DFT results

Formula & Symmetry & Theory & V/N [Å³ per atom] & experiment \\
\hline
CsBaYF$_{6}$ & No. 146 & DFT-HSE06 & 28.4 & - \\
NaPdH$_{3}$ & No. 221 & DFT-r2SCAN & 9.2 & - \\
beta-BaZn$_{2}$As$_{2}$ & - & DFT-r2SCAN & 23.1 & BaZn2As2 (Pnma): volume 23.19 Å³/atom (diffraction) \\
Cd(VO)$_{2}$(PO$_{4}$)$_{2}$ & No. 43 & r2SCAN+U & 10.9 & volume 10.93 Å³/atom (diffraction) \\